Experimentally, unstrained C (diamond, Fd-3m) has a highest zone-centre phonon of 1332 cm⁻¹ (single crystal, Raman). rev-vdW-DF2 gives rhombohedral graphite (carbon) [#166] (under biaxial strain of -1% in the (0001) plane) (remark: without LO-TO splitting) a highest phonon wavenumber at q = 0 (without LO–TO splitting) of 1617 cm^-1.

DFT (LDA) predicts that Ta2TiRuO8 [P2/m] has an average DOS within approximately ±0.4 eV of the Fermi level of 0.459 states/eV per atom.

DFT-r2SCAN predicts that SnZrO4 [#30] (constrained to the TiSnO4 lattice) has a ⟨dNN⟩ of 1.979 Å and a Zr-site bond length averaged over the 4 nearest neighbours of 2.019 Å.

PET-OMat-S (machine-learned potential) gives zirconium nitride [#194] a softest optical mode frequency at q = 0 (negative if unstable) of 167.3 cm^-1.

DFT-r2SCAN gives CdHgTe2 [Pmc21] (+3.6% uniaxial strain along [100]) a distance from cadmium to the furthest atom in its first coordination sphere of 2.862 Å and an average transverse strain of -1.271 %.

DFT (LDA) gives TaW2Mo2C5 [P-6m2] (P-6m2 order with 13% unlike pairs) (remark: doubtful: it includes the strain energy of another functional's geometry) an energy relative to the P3m1 ordering with 20% unlike pairs of -0.191 meV atom⁻¹.

HSE06@PBE predicts that ZnK6Se4 [#186] has a calculated smallest direct gap of 2.545 eV.

RPBE predicts that LiNa2S3 [#38] (under biaxial strain of -2% in the (001) plane) has an effective mass of electrons of 0.32 m0.

DFT (LDA) predicts that PdIrRe6 [#187] has an average DOS within approximately ±0.2 eV of the Fermi level of 0.491 states/eV per atom.

PBE0@PBE gives ZrBa2GeO6 [#38] (constrained to the Pb2ZrGeO6 lattice) a calculated smallest direct gap of 5.498 eV.

DFT (LDA) gives Mo2W [#164] (uniaxial strain ε = -1.2% along [0001]) an average DOS within approximately ±0.2 eV of the Fermi level of 0.543 states/eV per atom and an avg. Fermi velocity vF of 7.739 10⁵ m/s.

DFT-PBE predicts that cubic perovskite cesium magnesium fluoride (uniaxial strain ε = +1.5% along [111]) has a hole eff. mass (directional harmonic avg.) of 1.447 m0, an E_strain of 1.158 meV atom⁻¹ and a stress along the uniaxial loading direction (positive for tension) of 1.595 GPa.

DFT-PBEsol predicts that Sn3SiC4 [P-43m] (+1.5% biaxial strain in the (001) plane, other dimensions held) has a calculated band gap of 1.50 eV.

DFT-r2SCAN predicts that Co2Si [Pnma] (spins ferromagnetic) has an average DOS within approximately ±0.4 eV of the Fermi level of 0.635 states/eV per atom, a near-EF spin polarization of -35.44 % and a max. atomic spin moment ms of 1.101 μ_B.

Measurements on ZnBi2O6 (trirutile, P42/mnm) find a band gap of 1.53 eV. DFT (LDA) predicts that ZnBi2O6 [Pmn21] has a calculated band gap of 0.00 eV.

PET-OMAD-S (machine-learned potential) predicts that Y2NP [#166] (uniaxial strain ε = -0.8% along [1-100]) has an average volume per atom of 17.8 Å³ per atom.

As measured, AlSb (cubic, F-43m) has a formation enthalpy of -50.2 kJ/mol (298 K). PET-MAD-S 1.6 (machine-learned potential) predicts that aluminum antimonide [#63] has an E_f of 0.09 eV atom⁻¹.

r2SCAN+rVV10 predicts that Sr4Bi3 [I-43d] has a calculated band gap of 0.00 eV.

DFT-PBE predicts that TiSnPb2O6 [#123] has an average volume per atom of 13.5 Å³ per atom.

rev-vdW-DF2 gives TlSe-type InGaTe2 [I4/mcm] a calculated band gap of 0.00 eV.

Measurements on Mg0.5Zn0.5O (alloy, P63mc) find a band gap of 4.5 eV (film). GW (G0W0@PBE) predicts that ordered Mg0.5Zn0.5O [#115] (under biaxial strain of +2.4% in the (001) plane) has a calculated smallest direct gap of 3.513 eV.

DFT-PBEsol predicts that ZrCa2GeO6 [#38] has an effective mass of electrons of 0.42 m0.

SevenNet-0 (machine-learned potential) gives WSiC2 [#156] an E_f of 0.09 eV atom⁻¹.

DFT-PBEsol predicts that CsCl-type PbLi (uniaxial strain ε = -3.6% along [110]) has an average DOS within approximately ±0.2 eV of the Fermi level of 0.342 states/eV per atom, an avg. Fermi velocity vF of 13.68 10⁵ m/s, an E_strain of 4.749 meV atom⁻¹ and a stress along the uniaxial loading direction (positive for tension) of -1.988 GPa.

DFT-PBE gives BiCd2 [#194] an E_f of 0.11 eV atom⁻¹.

rev-vdW-DF2 gives As4SeO [#7] (external pressure of 3 GPa) an a-axis lattice constant of 6.102 Å, a b of 10.50 Å, a c-axis length of 3.738 Å, a crystallographic density Dx of 5.745 g/cm3, a ⟨dNN⟩ of 2.280 Å and a smallest first-neighbour distance of oxygen of 1.733 Å.

HSE06@PBE gives Mo2W2S7Se [#6] a calculated smallest direct gap of 1.827 eV.

DFT-PBE gives Zr5C2N3 [#139] an average DOS within approximately ±0.2 eV of the Fermi level of 0.269 states/eV per atom.

DFT-r2SCAN predicts that a sheet of HfTiS2Se2 has an a-axis lattice constant of 3.614 Å, a b of 6.246 Å, a ⟨dNN⟩ of 2.504 Å, a z_max − z_min of the atomic positions of 3.111 Å, a smallest first-neighbour distance of titanium of 2.448 Å and a distance from titanium to the furthest atom in its first coordination sphere of 2.574 Å.

PET-OMAD-S (machine-learned potential) predicts that Nb3AsP2 [#5] (under biaxial strain of -1.6% in the (001) plane) has an E_strain of 10.34 meV atom⁻¹ and an avg. in-plane stress (+ = tension) of -6.678 GPa.

SevenNet-l3i5 (machine-learned potential) predicts that NbSnS4 [#156] (remark: doubtful: it includes the strain energy of another functional's geometry) has an E_f of -0.62 eV atom⁻¹.

PET-MAD-S 1.6 (machine-learned potential) predicts that Sc3YLu2O9 [#156] (under biaxial strain of +3% in the (0001) plane) has an E_strain of 19.24 meV atom⁻¹ and an avg. in-plane stress (+ = tension) of 8.216 GPa.